Experiment gives Co (phase not stated) a work function of 5 eV (typical literature value). Calculations on the (30-34) surface of Co (space group P63/mmc) (unreconstructed, terrace ending in a close pair of planes, vicinal to (10-11), lowest-energy edge termination in PBEsol, whose least coordinated atom is Co with 7 neighbours) with r2SCAN+rVV10 on rescaled PBEsol geometries (remark: not checked against measurements) yield a WF of 4.74 eV.
In the lab, IrSi (Pnma) shows a work function of 5.08 eV (photoemission in UHV). With r2SCAN, we obtain for IrSi(100) (space group Pnma, No. 62) (MnP-type, b < a < c convention, 16.6 Å slab, 1×1-relaxed, 0.76 Å spacing between the planes at the cut, Si outermost on both faces) a WF of 5.02 eV.
Calculations on (111) cleavage through a layer of substitutional Mn on Co sites in CoSi2 (space group Fm-3m, No. 225) (fluorite lattice, Mn sheet at 2.05 per nm² = 1 per 4 2D primitive cells, neutral cell, interplanar spacing at the cut 1.53 Å, Si termination on both cleaved faces, with Mn sitting on the surface after cleaving and relaxation) with r2SCAN yield a WF (of the face with Mn) of 4.97 eV.
When TiN (Fm-3m) is measured, the work function is 3.74 eV. With r2SCAN+rVV10 on rescaled PBEsol geometries, we obtain for TiN(331) (space group Fm-3m, No. 225) (unreconstructed vicinal of Ti-terminated (111), edge termination lowest in energy in PBEsol at midpoint chemical potentials, minimum coordination 3 (on Ti), Δn_N = +0.67 per period relative to crystal and terraces) (remark: not checked against measurements; run without spin, though a magnetic state lies lower) a WF of 3.98 eV.
With r2SCAN, we obtain for (100) cleavage through a layer of substitutional Hf on Mo sites in Mo (space group Im-3m, No. 229) (1 Hf per 4 primitive in-plane unit cells (planar density 2.52 × 10¹⁴ cm⁻²), electrically neutral cell, cleaved between layers initially 1.58 Å apart, Hf on the relaxed fracture surface) (remark: r2SCAN probably overstates the clean faces' magnetism) a WF (of the face with Hf) of 3.83 eV.
Calculations on Al(111) with Ag on 1/4 of the lattice sites of the first layer with r2SCAN+rVV10 (remark: the added element's arrangement is assumed) yield a WF of 4.12 eV.
With r2SCAN, we obtain for IrO2(100) (space group P42/mnm, No. 136) (rutile form, slab 18.0 Å thick, relaxed with (1×1) periodicity, cleavage between atomic layers separated by 0.53 Å, top and bottom terminated by O) (remark: r2SCAN probably overstates the clean faces' magnetism) a WF of 6.02 eV.
Calculations on cleavage through a sheet of Zn on Rh sites in the (111) plane of Rh (space group Fm-3m) (4.0 Zn per nm² or 1 per 4 primitive cells of the plane, neutral cell, cut between atomic planes 2.19 Å apart, with Zn on the relaxed surface after cleaving) with r2SCAN (remark: r2SCAN probably overstates the clean faces' magnetism) yield a WF (of the face with Zn) of 4.96 eV.
Calculations on the (11 -1 1) surface of Pt (space group Fm-3m) (unreconstructed, vicinal to (100)) with LDA on rescaled PBEsol geometries (remark: not checked against measurements) yield a WF of 5.98 eV.
Measurements on Ni (Fm-3m) find a work function of 5.15 eV (clean metal electrode). With RPBE on rescaled PBEsol geometries, we obtain for the (112) surface of Ni (space group Fm-3m) (unreconstructed, vicinal to (111)) (remark: not checked against measurements) a WF of 4.55 eV.
With r2SCAN, we obtain for Pd2Al3(10-10) (space group P-3m1, No. 164) (D513 structure, 18.2 Å slab, cut between atomic planes 1.22 Å apart, with Al outermost on one side and Pd and Al on the other, reconstructed in a cell of 5.16 × 8.43 Å) a WF (on the side cut with Al outermost) of 4.50 eV and a WF (on the side cut with Pd and Al outermost) of 4.32 eV.
When NbSi2 (P6222) is measured, the work function is 4.18 eV (298 K). With r2SCAN, we obtain for NbSi2(0001) (space group P6222, No. 180) (C40 structure, 19.7 Å thick slab, relaxed (1×1) surface cell, cleaved at an interlayer spacing of 2.19 Å, mixed Nb–Si termination on both surfaces) (remark: r2SCAN probably overstates the clean faces' magnetism) a WF of 4.03 eV.
Calculations on cleavage through a sheet of Hf on Ru sites in the (0001) plane of Ru (space group P63/mmc) (3.95 Hf per nm² or 1 per 4 primitive cells of the plane, neutral cell, cut between atomic planes 2.13 Å apart, with Hf on the relaxed surface after cleaving) with r2SCAN yield a WF (of the face with Hf) of 4.62 eV.
Calculations on (111) cleavage through a layer of substitutional S on Cu sites in Cu (space group Fm-3m, No. 225) (1 S per 3 primitive in-plane unit cells (planar density 6.03 × 10¹⁴ cm⁻²), electrically neutral cell, cleaved between layers initially 2.06 Å apart, S on the relaxed fracture surface) with r2SCAN yield a WF (of the face with S) of 5.20 eV.